| crystal | symmetry | system | method | remark | result | experimental value |
|---|---|---|---|---|---|---|
| MgGeAs2 | No. 156 | - | SCAN | - | volume per atom 25.1 Å³/atom | - |
| RuTi | No. 187 | - | DFT-PBEsol | doubtful | c lattice constant 3.992 angstrom | - |
| ScGaN2 | P3m1 | at 3 GPa | hybrid DFT (HSE06) | - | calculated direct band gap 3.264 eV | - |
| ordered Hf0.5Ti0.5N | No. 123 | - | revPBE | - | minimum optical phonon frequency ω_min at the Γ point (imaginary modes negative) 193.4 cm-1 | - |
| H2O | No. 141 | - | SevenNet-l3i5+D3(BJ) (machine-learned potential) | - | volume per atom 6.1 Å³/atom | volume = 6.20 Å³/atom (diffraction) |
| tetragonal RuSrO3 | No. 140 | +2.25% biaxial strain in the (001) plane, other dimensions held | DFT-PBEsol | - | calculated VBM–CBM gap 0.00 eV | unstrained RuSrO3 (phase not stated): band gap = 0 eV (metallic, no gap) |
| PdNaKH4 | No. 119 | - | DFT-PBE | - | effective mass of electrons 0.63 mₑ | - |
| Cu4PtPdCo2 | No. 99 | at 5 GPa | CHGNet 0.3.0 (machine-learned potential) | - | volume per atom 12.3 Å³/atom | - |
| Zr3PbBa2O9 | No. 123 | - | SevenNet-0 (machine-learned potential) | without LO-TO splitting | highest-frequency Γ mode without LO–TO splitting 736 cm-1 | - |
| α-cristobalite SiO2 | P41212 | - | HSE06@PBE | - | calculated VBM–CBM gap 7.43 eV | SiO2 (amorphous, fused silica): band gap = 9.0 eV (298 K) |
| SnHfIn2Cu2O8 | No. 44 | - | DFT-PBEsol | - | net magnetic moment μ 0.02 Bohr magnetons per atom | - |
| GaIn2As3 | No. 119 | +2.4% biaxial strain in the (001) plane, other dimensions held | HSEsol | - | calculated direct band gap 0.161 eV | - |
| cubic perovskite VPbO3 | - | spins ferromagnetic | DFT (r2SCAN) | - | electronic density of states near the Fermi level (within about 0.4 eV) 0.326 states/eV per atom; spin polarization near the Fermi level 97.57 %; largest local magnetic moment (spin contribution) 0.879 μ_B | - |
| ReO3-type WO3 | - | +0.75% biaxial strain in the (110) plane | DFT-PBEsol | - | calculated direct band gap 1.530 eV | unstrained WO3 (P21/c): smallest direct gap = 3.5 eV (direct optical gap, photoelectrochemical) |
| cubic perovskite BaNbO3 | Pm-3m | -0.75% uniaxial strain along [110] | DFT-PBE | - | electronic density of states near the Fermi level (within about 0.2 eV) 0.256 states/eV per atom; strain energy Es 0.542 meV/atom; applied uniaxial stress (σ > 0 for tension) -1.635 GPa | - |
| YTaO4 | P-4m2 | at 4.5 GPa | LAK | - | calculated direct band gap 3.522 eV | YTaO4 (C2/c) at ambient pressure: optical gap = 5.0 eV (single crystal, absorption edge from Tauc plots of polarized transmittance) |
| In2CN | No. 166 | - | DFT-PBE | - | calculated density 7.810 g/cm^3; average distance from each atom to its closest neighbor 2.381 angstrom; lattice constant a 3.344 angstrom; c lattice constant 16.84 angstrom; average of the 6 shortest interatomic distances from the In site 2.387 angstrom | - |
| ordered Si0.5Sn0.5 | No. 186 | at 2 GPa | DFT-PBEsol | - | volume per atom 26.1 Å³/atom | - |
| Ta3WO8 | No. 65 | - | DFT-PBE | - | volume per atom 11.8 Å³/atom | - |
| ordered Ta0.5Nb0.5HfGe2 | No. 47 | - | PBE+D3(BJ) | - | electronic density of states near the Fermi level (within about 0.2 eV) 0.468 states/eV per atom | - |
| K2Se | Fm-3m | on the lattice of K2Te | DFT-PBE | - | calculated VBM–CBM gap 1.69 eV | - |
| Ga4N3As | No. 25 | +0.75% shear strain between [010] and [100] | DFT (r2SCAN) | - | electronic density of states near the Fermi level (within about 0.2 eV) 0.077 states/eV per atom | - |
| SnGeSb4Se8 | P2/m | - | DFT (r2SCAN) | - | volume per atom 26.3 Å³/atom | - |
| Ag5Ir5YNa | No. 35 | at 6 GPa | DFT-PBEsol | - | electronic density of states near the Fermi level (within about 0.4 eV) 0.619 states/eV per atom | - |
| ordered Zr0.75Hf0.25O2 | No. 25 | +3% uniaxial strain along [001], other dimensions held | DFT-PBEsol | - | effective mass of electrons 0.85 mₑ | - |
| Ag2MgSiO4 | No. 164 | - | DFT-PBE | - | calculated density 4.919 g/cm^3; average distance from each atom to its closest neighbor 1.975 angstrom; lattice constant a 2.864 angstrom; c lattice constant 15.78 angstrom; mean first-shell distance at the Ag site 2.083 angstrom | - |
| ferroelectric TaLiO3 | No. 161 | -1.2% biaxial strain in the (11-20) plane | vdW-DF-cx | doubtful | hole effective mass mh* harmonically averaged over directions 2.362 mₑ | - |
| SnSi5C6 | P3m1 | +2.4% biaxial strain in the (0001) plane, other dimensions held | GLLB-SC | - | effective mass of electrons 0.44 mₑ | - |
| PbSi7C8 | No. 6 | - | PET-OMAD-S+D3(BJ) (machine-learned potential) | - | volume per atom 11.0 Å³/atom | - |
| Al2GaN3 | No. 156 | - | DFT-PBEsol | - | calculated VBM–CBM gap 2.93 eV | Al2GaN3 (alloy, P63mc): band gap = 4.87 eV (film, optical transmittance and reflectance) |
| BAl3As4 | No. 38 | -1.5% biaxial strain in the (100) plane | DFT (LDA) | - | effective mass of electrons 0.17 mₑ | - |
| ordered WS1.25Se0.75 | No. 156 | -3% biaxial strain in the (0001) plane | PBE+D3(BJ) | - | hole effective mass mh* harmonically averaged over directions 1.212 mₑ; strain energy Es 30.77 meV/atom; avg. in-plane stress (+ = tension) -9.317 GPa | - |